| formula | space group | system | functional | remark | result | lab value |
|---|---|---|---|---|---|---|
| (100)-oriented H2MnOCl2 surface | Pnma | 13.3 Å thin film | DFT-PBEsol | - | total magnetic moment per atom 0.83 μ_B/atom | - |
| VPt3S8 | P-3m1 | iron-on-platinum substitution (Fe_{Pt}) (site 1 of 2), substitution level 1/9 | rVV10 | - | density of states N(E) averaged over approximately EF ± 0.4 eV 0.412 states/eV per atom; spin polarization near the Fermi level 29.89 %; total magnetization of the cell 5.015 μB; largest single-site spin moment (m_max) 1.370 μB | - |
| Fe5PtPdNi3 | Amm2 | (010) surface, 5.4 Å film | DFT-HSE06 | - | total magnetic moment per atom 1.98 μ_B/atom | - |
| InGaAl2S6 | C2/c | - | DFT-r2SCAN | - | cell length a 13.06 Å; unit-cell parameter b 11.85 Å; unit-cell edge length c 6.670 Å | - |
| Li2HfCl6 | R-3 | - | HISS | - | computed bandgap energy 6.28 eV | - |
| (100)-oriented Au4Ag5In surface | C2/m | 21.7 Å thin film | SevenNet-l3i5 (machine-learned potential) | - | E_surf 0.90 J/m² | - |
| ordered Sb2Se1.5Te1.5 | - | two-dimensional (2D) nanosheet | DFT-PBEsol | doubtful | IP 5.13 eV | - |
| NiGe | P6/mmm | - | DFT (LDA) | - | density of states N(E) averaged over approximately EF ± 0.2 eV 0.635 states/eV per atom | - |
| 8H-SiC | - | lead-on-silicon substitution (Pb_{Si}) (site 2 of 4), 3.12% Pb-doped | DFT-HSE06 | - | computed largest gap near EF 2.353 eV; computed gap between the highest occupied and lowest unoccupied levels 2.353 eV | undoped SiC (8H, P63mc): band gap = 2.86 eV (indirect, exciton gap) |
| (001)-oriented CoPt surface | P4/nmm | 21.7 Å thin film | DFT-PBEsol | - | work function 5.61 eV | - |
| H4MnO2Cl2 | C2/m | - | DFT-r2SCAN | not the ground state | computed largest gap near EF 3.046 eV; computed gap between the highest occupied and lowest unoccupied levels 3.046 eV | - |
| ScInS3 | Cmc21 | two-dimensional (2D) nanosheet, 1-layer | HISS | - | IP 7.67 eV | - |
| BiBO3 | P21/c | - | DFT-HSE06 | - | atomic volume 13.4 Å^3/atom | volume = 13.07 Å³/atom (diffraction) |
| TiN3Cl3 | P-1 | tellurium-on-chlorine substitution (Te_{Cl}) (site 2 of 3), substitution level 1/12 | r²SCAN+D3(BJ) | - | substitution energy 3.05 eV | - |
| ZrTi3Co4Ge4 | Cm | - | DFT-HSE06 | - | density of states N(E) averaged over approximately EF ± 0.4 eV 0.446 states/eV per atom; mixing enthalpy with respect to P63mc TiCoGe and P63mc ZrCoGe -2.033 meV/atom | - |
| Mg3RhCu2 | P-3m1 | (10-10) surface, 15.2 Å film | BEEF-vdW | - | computed bandgap energy 0.00 eV | - |
| Sr3Al3Si2NbO14 | P321 | - | MS-B86bl | doubtful | electron effective mass m* 2.57 m₀ | - |
| Ba2OHI | - | (100)-oriented film, around 12 Å in thickness, indices relative to the ordered structure's axes, outermost Ba exchanged for Sr | sX-LDA | - | E_vac − E_CBM 1.67 eV | - |
| Zr3Pt2NiGe3 | Imm2 | - | DFT-PBEsol | - | electron effective mass m* 0.92 m₀ | - |
| KSnFBr2 | P21/m | two-dimensional (2D) nanosheet, 1-layer | HSE12s | - | E_vac − E_CBM 2.53 eV | - |
| Ti4InGa | C2/m | (100) surface, 13.5 Å film | DFT-r2SCAN | - | E_surf 2.34 J/m² | - |
| CoPt2Cu | - | (110)-oriented film, ~8 Å thick, outermost Co replaced by Ir | DFT-HSE06 | - | density of states N(E) averaged over approximately EF ± 0.2 eV 0.394 states/eV per atom; spin polarization near the Fermi level -22.89 %; largest single-site spin moment (m_max) 2.455 μB | - |
| (001)-oriented HfSn2GeO8 surface | Immm | 10.0 Å thin film | mBEEF | - | E_vac − E_CBM 5.93 eV | - |
| (11-20)-oriented YScAsTe surface | R3m | 6.0 Å thin film | DFT-PBEsol | - | work function 3.53 eV | - |
| (001)-oriented VNiGe surface | Pnma | 10.5 Å thin film | DFT-r2SCAN | - | density of states N(E) averaged over approximately EF ± 0.2 eV 0.782 states/eV per atom | - |
| GaS2 | P-1 | two-dimensional (2D) nanosheet, 3L | MGGAC | - | IP 5.58 eV | - |
| Fe2P2O7 | C2/m | - | DFT-HSE06 | - | largest single-site spin moment (m_max) 3.730 μB | - |
| LiCa2TcH6 | Fm-3m | Fe substituting for Tc, 1 in 4 | DFT-r2SCAN | - | total magnetization of the cell 1 μB; largest single-site spin moment (m_max) 0.775 μB | - |
| ordered HfS0.5Se1.5 | P2/m | - | rVV10 | - | computed largest gap near EF 0.479 eV; computed gap between the highest occupied and lowest unoccupied levels 0.479 eV | HfS0.5Se1.5 (alloy, P-3m1): band gap = 1.35 eV (300 K, optical absorption edge) |
| Ag3Cu | P4/nmm | neutral silver vacancy (V_{Ag}) (site 2 of 3), calculated in a cell of 32 atoms | r²SCAN+SOC | - | density of states N(E) averaged over approximately EF ± 0.4 eV 0.279 states/eV per atom | - |
| Ru2Rh2NiAl5 | - | (110)-oriented film, ~8 Å thick, outermost Ru replaced by Cu | DFT-HSE06 | - | density of states N(E) averaged over approximately EF ± 0.2 eV 0.294 states/eV per atom | - |
| La2Co | R-3m | - | MACE-MPA-0 (machine-learned potential) | - | atomic volume 29.7 Å^3/atom | - |